Calculated properties

formula & space group & theory & εs & experimental value \\
\hline
S₂ScTl & #194 & DFT-r2SCAN & 27.9 & - \\
ScOBr (scandium oxybromide) & #129 & DFT-r2SCAN & 31.2 & - \\
CuKTe & #194 & r²SCAN+rVV10 & 8.6 & - \\
As₈Ge₇Se₈Si & #43 & r²SCAN+rVV10 & 10.7 & - \\
CoH₆Na₃ & #148 & DFT-r2SCAN & 8.6 & - \\
Ca(N₃)₂ (calcium azide) & #70 & DFT-HSE06 & 7.8 & - \\
KScTe₂ & #166 & r²SCAN+rVV10 & 13.8 & - \\
Na₂S₄SnSr & #121 & DFT-r2SCAN & 14.1 & - \\
AlCoO₈V₂ & #8 & DFT-PBE & 20.3 & - \\
SnO (tin monoxide) & #31 & r²SCAN+rVV10 & 11.6 & SnO (tP4, P4/nmm): static permittivity 9.72 \\
SnS₂ (tin disulfide) & #166 & r²SCAN+rVV10 & 13.1 & SnS2 (P-3m1): static permittivity 6.2 (along c) \\
B₁₆Ba₇O₃₁ & #1 & DFT-r2SCAN & 6.4 & - \\